Computed values

Formula	Symmetry	Case	Theory	Remark	Highest-frequency Γ mode without LO–TO splitting [cm-1]	observed
Na2O	Fm-3m	under 7.5 GPa pressure	PBE	without LO-TO splitting	345	-
NbZrRuC	P-6m2	-	PET-MAD-S 1.6 (machine-learned potential)	without LO-TO splitting	554	-
B2 RhAl	-	-	r2SCAN	without LO-TO splitting	293	-
antifluorite Mg2Sn	Fm-3m	+2% biaxial (001) strain at constant perpendicular cell length	PET-OMat-S (machine-learned potential)	without LO-TO splitting	198	unstrained Mg2Sn (antifluorite, Fm-3m): highest zone-centre phonon 221 cm⁻¹ (ceramic, 300 K, Raman spectroscopy)
Nb2VCN2	P-6m2	-	PBEsol	without LO-TO splitting	695	-
sphalerite ZnTe	-	biaxial ε_∥ = +0.8%, (001) plane	PBEsol	without LO-TO splitting	184	unstrained ZnTe (zinc blende, F-43m): highest zone-centre phonon 177 cm⁻¹ (single crystal, 300 K, off-resonance Raman)
Sr2Sn	Pnma	-	PET-OMAD-S (machine-learned potential)	without LO-TO splitting	139	-
RhPtAl2	P4/mmm	-	PBEsol	without LO-TO splitting	389	-